Hg2GeTe4 (I-4): theory against experiment

Lattice thermal conductivity at 300 K: experiment: 1 W/(m K) (thermal conductivity, polycrystal, 323 K, less the electrons' part) | calculated: Boltzmann equation in PET-MAD, on a structure that the potential relaxed and DFT didn't, by the Boltzmann equation in a learned potential 1.04 W/(m K)